Calculations on MnFe<sub>2</sub>Pt<sub>4</sub>Ni<sub>5</sub> [Pmm2] with SevenNet-l3i5 (machine-learned potential) yield a cell volume per atom of 13 Å^3/atom.
With PET-MAD-S 1.6 (machine-learned potential), we obtain for Cs<sub>3</sub>RbF<sub>4</sub> [Cmmm] a cell volume per atom of 26 Å^3/atom.
Calculations on WMoS<sub>3</sub>Se [Cm] ((100) biaxial strain, ε = -3%) with PBE+D3(BJ) yield a cell volume per atom of 17 Å^3/atom.
With GFN1-xTB (tight binding), we obtain for SnSi<sub>3</sub>Ge<sub>4</sub> [Amm2] ((010) biaxial strain, ε = +1.2%) a cell volume per atom of 24 Å^3/atom.
Calculations on In<sub>3</sub>N<sub>2</sub>As [Imm2] with SevenNet-l3i5 (machine-learned potential) yield a cell volume per atom of 20 Å^3/atom.
With r2SCAN+D4, we obtain for Al<sub>2</sub>SeS [P-6m2] ((0001) biaxial strain, ε = +0.8%) a cell volume per atom of 24 Å^3/atom.
Calculations on Ag<sub>2</sub>BiAsSnS<sub>6</sub> [P312] with LDA yield a cell volume per atom of 21 Å^3/atom.
Experiment gives ScTe (P63/mmc) a volume of 24.71 Å³/atom (293 K, diffraction). Calculations on scandium monotelluride (ScTe) [P6<sub>3</sub>/mmc] with PET-MAD-S 1.6 (machine-learned potential) yield a cell volume per atom of 25 Å^3/atom.
Experimentally, VO (Fm-3m) has a volume of 8.57 Å³/atom (diffraction). With PBEsol, we obtain for rock-salt vanadium(II) oxide [Fm-3m] (remark: not the ground state; doubtful) a cell volume per atom of 9 Å^3/atom.
Experiment gives unstrained MnPtGa (P63/mmc) a volume of 15.08 Å³/atom (diffraction). Calculations on MnPtGa [P6<sub>3</sub>/mmc] (uniaxial strain ∥ [1-100]: +1%) with PET-OMat-S (machine-learned potential) yield a cell volume per atom of 15 Å^3/atom.
Experimentally, ScN (Fm-3m) has a volume of 11.39 Å³/atom (diffraction). Calculations on rock-salt ScN [Fm-3m] with rSCAN yield a cell volume per atom of 11 Å^3/atom.
In experiments on NaBe2BO3F2 (C2), the volume is 10.66 Å³/atom (diffraction). With SevenNet-l3i5 (machine-learned potential), we obtain for NaBe2BO3F2 [R32] a cell volume per atom of 11 Å^3/atom.
Calculations on Mn<sub>2</sub>NiZnAl<sub>4</sub> [Pmmm] ((001) biaxial strain, ε = -1.5%) with PBE yield a cell volume per atom of 13 Å^3/atom.
Calculations on HfZrN2 [P-6m2] (-3.6% biaxial strain in the (0001) plane) with PBEsol yield a cell volume per atom of 11 Å^3/atom.
Calculations on B<sub>2</sub>PN [P-4m2] (at a pressure of 2 GPa) with PBE yield a cell volume per atom of 9 Å^3/atom.
Calculations on Ba<sub>2</sub>PbHfO<sub>6</sub> [P4/mmm] with SevenNet-0 (machine-learned potential) yield a cell volume per atom of 16 Å^3/atom.
Calculations on SrSnI2 [P-3m1] with SevenNet-l3i5 (machine-learned potential) yield a cell volume per atom of 48 Å^3/atom.
Experiment gives CuAsS (Pnma) a volume of 19.35 Å³/atom (298 K, diffraction). Calculations on lautite (CuAsS) [Pnma] with LDA yield a cell volume per atom of 19 Å^3/atom.
Calculations on Ni<sub>2</sub>GeSi [Pmc2<sub>1</sub>] ((001) biaxial strain, ε = +1.2%) with PBEsol yield a cell volume per atom of 13 Å^3/atom.
Calculations on PdPtSe<sub>2</sub> [P-3m1] with MACE-MPA-0 (machine-learned potential) yield a cell volume per atom of 19 Å^3/atom.
Calculations on Sc<sub>2</sub>GeSiO<sub>7</sub> [Cm] ((001) biaxial strain, ε = -3%) with MACE-MPA-0+D3(BJ) (machine-learned potential) yield a cell volume per atom of 12 Å^3/atom.
With CHGNet 0.3.0 (machine-learned potential), we obtain for CdMg<sub>2</sub>O<sub>3</sub> [Cm] a cell volume per atom of 14 Å^3/atom.
Calculations on B<sub>3</sub>Al<sub>5</sub>N<sub>8</sub> [Cm] with PBEsol yield a cell volume per atom of 9 Å^3/atom.
With r²SCAN, we obtain for ScAuAl [F-43m] a cell volume per atom of 21 Å^3/atom.